ordered GaSb0.8As0.2 [I-4m2] | GGA-PBE | volume 28.8 Å³/atom
ordered In0.25Ga0.75P [Pm] | GGA-PBE | volume 22.2 Å³/atom
Co3NiSi4 [R3], +1.5% isotropic strain within the (0001) plane | WC | volume 11.0 Å³/atom
NbNi9Al2 [P4/mmm], ε_[100] = -1.5%, uniaxial | PET-MAD-S 1.6 (machine-learned potential) | volume 11.3 Å³/atom
Pb3C2Ge [P3m1], at 2 GPa | GGA-PBEsol | volume 21.7 Å³/atom
TlTi5S8 [C2/m] | GFN1-xTB (tight binding) | volume 17.7 Å³/atom
Fe2Tc2O7 [I41/amd] | PBE+U | volume 11.6 Å³/atom
Ag6CuCrF12 [R-3] | PBE+U | volume 15.6 Å³/atom
CoCuAl4 [R-3m] | GGA-PBE | volume 15.7 Å³/atom
LiAgNb2O6 [R3] | MACE-MPA-0 (machine-learned potential) | volume 12.8 Å³/atom
w-indium mononitride, +1% isotropic strain within the (11-20) plane | PW91 | volume 16.6 Å³/atom [experiment: unstrained InN (P63mc): volume = 15.39 Å³/atom (diffraction)]
zirconium silicon telluride (ZrSiTe) [P4/nmm], ε_[110] = -1%, uniaxial | r2SCAN+rVV10 (remark: doubtful: it relaxed to a cell whose proportions differ from the given one's by over 8%) | volume 22.4 Å³/atom [experiment: unstrained ZrSiTe (P4/nmm): volume = 21.66 Å³/atom (295 K, diffraction)]
KInSn2O6 [P4/mmm], at 5 GPa | GGA-PBEsol | volume 12.7 Å³/atom
Ta3AlC2 [P63/mmc], -1.5% uniaxial strain along [0001] | LDA | volume 12.8 Å³/atom [experiment: unstrained Ta3AlC2 (P63/mmc): volume = 13.18 Å³/atom (293 K, diffraction)]
YLuAl2O6 [P-3m1], -3.6% biaxial strain in the (0001) plane | MACE-MPA-0 (machine-learned potential) | volume 11.3 Å³/atom
Mn6IrPt [P-6m2], +0.5% isotropic strain within the (0001) plane | PET-OMat-S (machine-learned potential) | volume 11.8 Å³/atom